Calculated properties

GGA-PBE gives Ir2Ca [Fd-3m] (on the lattice of SrIr2) a calculated VBM–CBM gap of 0.00 eV. In experiments on unstrained Ir2Ca (C15, Fd-3m), the band gap is 0 eV (a metal, no gap).
TPSS predicts that InAgLi4Si2 [R-3m] has a calculated VBM–CBM gap of 0.00 eV.
PBEsol+D3(BJ) predicts that a two-dimensional crystal of CaH2O2 has a calculated VBM–CBM gap of 4.23 eV.
GW (G0W0@PBE) predicts that ZrSSe [P3m1] has a calculated VBM–CBM gap of 1.02 eV. When ZrSSe (alloy, P-3m1) is measured, the band gap is 1.32 eV (optical absorption).
HSEsol predicts that a sheet of InGaSSe has a calculated VBM–CBM gap of 2.13 eV.
HSE gives PbCdTe2 [P-4m2] (on the lattice of CdHgTe2) a calculated VBM–CBM gap of 0.78 eV.
HSE06@PBE predicts that KAgBr2 [P-3m1] (-1.5% biaxial strain in the (0001) plane) has a calculated VBM–CBM gap of 3.58 eV.
LDA predicts that CuSr2O2I2 [I4/mmm] (-2.4% uniaxial strain along [110]) has a calculated VBM–CBM gap of 0.00 eV.